Formula; Space group; Case; Method; Remark; Result; experiment
ThOs2Si2; I4/mmm, No. 139; +3% uniaxial deformation along [001], cell otherwise fixed; SevenNet-0 (machine-learned potential); without LO-TO splitting; highest zone-center phonon frequency 320 cm-1; -
Sn4SiGeN8; Pm; -; DFT-PBE; -; computed smallest direct gap 0.662 eV; -
ordered Ge0.2Si0.8C; R3m, No. 160; +1.5% (0001) biaxial strain; GFN1-xTB (tight binding); -; mean electron effective mass 0.49 m_e; -
Mn7FeNi8; Fmmm, No. 69; -; DFT-PBE; -; net magnetic moment 2.15 μB/atom; -
ordered Ga0.75Al0.25As; Pmm2, No. 25; -2% (100) biaxial strain; DFT-PBE; -; "hole mass (harmonic mean over directions) 0.110 m_e; energy relative to the unstrained cell 8.558 meV/atom; mean in-plane stress, positive in tension -2.899 GPa"; -
ordered HgS0.5Te0.5; P-4m2, No. 115; +1% (001) biaxial strain, out-of-plane dimension fixed; DFT (r2SCAN); -; "energy relative to the unstrained cell 1.888 meV/atom; mean in-plane stress, positive in tension 0.968 GPa"; -
Co2GeSi; P21; -0.75% uniaxial strain along [100]; DFT-PBEsol; -; volume 11.2 Å³/atom; -
ordered ZnS0.75Se0.25; P3m1, No. 156; +1% (11-20) biaxial strain; DFT-PBEsol; without LO-TO splitting; highest zone-center phonon frequency 328 cm-1; -
nickel carbonate (NiCO3); R-3c, No. 167; -0.5% (0001) biaxial strain; DFT (r2SCAN); -; net magnetic moment 0.00 μB/atom; -
BaBi2Te4; -; sheet; DFT-PBEsol; -; electron affinity 4.61 eV; -
Ag2InSn; Cmmm, No. 65; +1% (010) biaxial strain; PET-MAD-S 1.6 (machine-learned potential); -; "energy relative to the unstrained cell 1.076 meV/atom; mean in-plane stress, positive in tension 0.826 GPa"; -
monoclinic HfO2; P21/c; -1% biaxial strain in the (001) plane; DFT-PBE; -; volume 11.7 Å³/atom; unstrained HfO2 (P21/c): volume 11.53 Å³/atom (diffraction)
cesium hexachlorobismuthate(III) (Cs3BiCl6); Fm-3m, No. 225; -; HSE06@PBE; -; computed band gap 4.88 eV; -
IrCo2; P-3m1; +1.2% uniaxial strain along [0001]; DFT-PBEsol; not the ground state; "lattice constant a 2.590 Å; lattice constant c 6.207 Å; density 14.28 g/cm³; mean distance to the nearest neighbour 2.484 Å; shortest distance from Ir to its first shell of neighbours 2.590 Å; longest distance from Ir to its first shell of neighbours 2.615 Å"; -
W3MoSe6Te2; Pm, No. 6; -2.4% (001) biaxial strain, out-of-plane dimension fixed; PBE+D3(BJ); -; computed smallest direct gap 0.794 eV; -
MoNi; P4/mmm, No. 123; -; DFT (LDA); doubtful: it includes the strain energy of another functional's geometry; formation energy 0.11 eV/atom; -
MgZnGeO4; I212121, No. 24; uniaxial strain ε = +2.4% along [010]; PBEsol+D3; -; computed smallest direct gap 2.401 eV; -
wurtzite aluminum arsenide; -; [0001]–[11-20] shear strain: +3%; DFT-PBEsol; -; "energy relative to the unstrained cell 1.995 meV/atom; shear stress 0.930 GPa"; -
ordered W0.5Mo0.5N; Cm, No. 8; -; DFT (r2SCAN); -; density of states within about 0.4 eV of the Fermi level 0.349 states/eV per atom; -
HgZnSe2; P3m1; +1% biaxial strain in the (0001) plane; DFT-PBE; -; "energy relative to the unstrained cell 1.095 meV/atom; mean in-plane stress, positive in tension 0.816 GPa"; -
SrCdS2O8; Amm2, No. 38; at the lattice parameters of CaCdS2O8; PBE0@PBE; -; computed smallest direct gap 6.637 eV; -
LiMnO2; P2/c; +4.5% shear strain between [001] and [010]; PBE+U; -; largest spin moment on one atom 3.688 μB; unstrained LiMnO2 (Pmmn): ordered moment 3.69 μB (for Mn, 11 K, neutron powder diffraction)
Zn2Ge; Fd-3m, No. 227; -; DFT-PBEsol; -; "lattice constant a 7.295 Å; density 6.960 g/cm³; mean distance to the nearest neighbour 2.727 Å"; -
PtNi6; C2/m, No. 12; without spin polarization; DFT-PBE; -; volume 11.7 Å³/atom; -